Computed values

DFT (r2SCAN) run on ordered RbCl0.8I0.2(100) surface (I4/mmm), 9.6 Å film finished: conduction band minimum below the vacuum level = 1.11 eV
hybrid DFT (HSE06) run on Zn4PtRhLa2 (Amm2), neutral vacant platinum site (VPt), 32-atom cell finished: near-Fermi-level density of states (DOS, window half-width ≈ 0.4 eV) = 0.392 states/eV per atom
DFT (PBEsol) run on VLiRb2S4 (Fddd), titanium at the vanadium position (Ti_V), 1 in 4 finished: substitution energy = 0.19 eV
DFT-LDA run on ZrCuSi2 (P4/nmm) (remark: doubtful: it includes the strain energy of another functional's geometry) finished: E_f = -0.61 eV atom⁻¹
r2SCAN+SOC run on VW4Si10 (Fmmm) (remark: doubtful: it includes the strain energy of another functional's geometry) finished: E_f = -0.32 eV atom⁻¹
DFT (r2SCAN) run on Rb2SnTe5 (Fmmm), Sb substituting for Te (6-fold site), 1 in 20 finished: c = 15.82 angstrom, average distance from the dopant site to its 2 nearest neighbors = 2.837 angstrom, ΔV_atom/V_atom = 1.025 %
HSE06+D3(BJ) run on titanium dichloride (TiCl2) (Fmm2), zirconium at the titanium position (ZrTi), 1 in 12 finished: computed widest DOS gap near the Fermi level EF = 1.285 eV, computed HOMO-LUMO energy gap ΔEHL = 1.285 eV
DFT (r2SCAN) run on In5P3AsSb (Cm), neutral vacant indium site (VIn) (next to 2 As, 1 P and 1 Sb), 30-atom cell finished: net μ_spin per cell = 1 μB, maximum local spin moment = 0.172 μB
hybrid DFT (HSE06) run on AlZnPS, (11-20) film, about 13 Å thick (on the ordered crystal's own axes) finished: conduction band minimum below the vacuum level = 3.82 eV
DFT (PBEsol) run on Zn3Cd3STe5 (P1), neutral zinc-on-cadmium antisite (ZnCd) (site 1 of 3), 24-atom cell, from the pure elements finished: formation energy E_f = -0.02 eV
DFT (PBEsol) run on MoTiV2O8(010) surface (Immm), 9.8 Å film finished: near-Fermi-level density of states (DOS, window half-width ≈ 0.2 eV) = 0.424 states/eV per atom, electron spin polarization in an energy window around EF = 35.09 %, maximum local spin moment = 1.362 μB
PBEsol+DMFT run on Mo3V3Sb2(10-10) surface (R32), 4.1 Å film finished: largest screened d-shell local moment in the paramagnetic phase = 0.315 μB, instantaneous d-shell moment (maximum over sites) = 1.920 μB, mass enhancement m*/m = 1.236
DFT (PBEsol) run on GaNiRh2Sc4 (R-3m), yttrium at the scandium position (YSc) (next to 1 Ga, 3 Ni, 4 Rh and 6 Sc), 1 in 16 finished: near-Fermi-level density of states (DOS, window half-width ≈ 0.4 eV) = 0.614 states/eV per atom
HSEsol run on ZnAg4 (C2/m) finished: computed E_gap = 0.00 eV
PBEsol+DMFT run on Al5FeMn4 (P4/mmm) finished: largest screened d-shell local moment in the paramagnetic phase = 2.226 μB, instantaneous d-shell moment (maximum over sites) = 2.737 μB
DFT (PBEsol) run on ZnCdMgTe3(010) surface (Imm2), 6.7 Å film finished: specific surface energy = 0.34 J m⁻²
DFT (r2SCAN) run on Sn6PtSr2(0001) surface (P-3m1), 18.0 Å film (remark: doubtful: the cells may differ in a second way, such as a distortion that only some of them made, so their differences needn't come from the stated change) finished: work function Φ = 4.51 eV
hybrid DFT (HSE06) run on In3PSb2 (Cm), (010) surface, 6.7 Å film finished: computed E_gap = 0.75 eV
PBEsol+DMFT run on FeZnPO5 (P-1) finished: largest screened d-shell local moment in the paramagnetic phase = 4.708 μB, instantaneous d-shell moment (maximum over sites) = 4.735 μB
PBEsol+DMFT run on CuCo4Ti (F-43m), neutral vacant copper site (VCu), 24-atom cell finished: largest screened d-shell local moment in the paramagnetic phase = 0.539 μB, instantaneous d-shell moment (maximum over sites) = 1.621 μB
DFT-LDA run on scandium oxybromide (ScOBr) (Pmmn), sheet, 1 layer finished: electron band mass = 1.01 m_e
r2SCAN+SOC run on TiZr3Sb2As2 (P3m1) finished: near-Fermi-level density of states (DOS, window half-width ≈ 0.4 eV) = 0.369 states/eV per atom
HISS run on HfCoSi (Pnma), (001) surface, 7.0 Å film finished: near-Fermi-level density of states (DOS, window half-width ≈ 0.2 eV) = 0.685 states/eV per atom
DFT (r2SCAN) run on Rh5ZrSc4(110) surface (P4/mmm), 6.8 Å film finished: work function Φ = 4.09 eV
SCAN+rVV10 run on BiGaO3 (Pnma), (100) surface, 8.4 Å film finished: computed min. direct gap = 2.666 eV
DFT (r2SCAN) run on In2AuAg2Sb2 (P-1) (remark: doubtful: a label or description may not fit the structure that was computed) finished: mixing energy relative to Au3In2Sb2 and Ag3In2Sb2 in the C2/m structure = -4.809 meV atom⁻¹
PET-MAD-S 1.6 (machine-learned potential) run on Ru5Ta2As (Pbam) finished: bulk elastic modulus = 227 GPa
HSE06+D3 run on ordered SnS0.8Se1.2 (P3m1) finished: computed widest DOS gap near the Fermi level EF = 1.179 eV, computed HOMO-LUMO energy gap ΔEHL = 1.179 eV; vs observed: SnS0.8Se1.2 (alloy, P-3m1): band gap 1.53 eV (300 K, piezoreflectance)
DFT (PBEsol) run on In3AuSr (Fmm2) finished: V/N = 25.7 Å³ per atom
DFT (r2SCAN) run on ordered Ba0.5Sr0.5Zn (R3m) finished: near-Fermi-level density of states (DOS, window half-width ≈ 0.4 eV) = 0.948 states/eV per atom
hybrid DFT (HSE06) run on HfZr5TiN7 (Cm), Cl substituting for N (site 2 of 7), 1 in 21 finished: near-Fermi-level density of states (DOS, window half-width ≈ 0.4 eV) = 0.298 states/eV per atom
r2SCAN+D4 run on LiCN4H2O, silicon at the carbon position (SiC) in a sheet, 1 in 4 (remark: doubtful) finished: valence band maximum below the vacuum level = 5.40 eV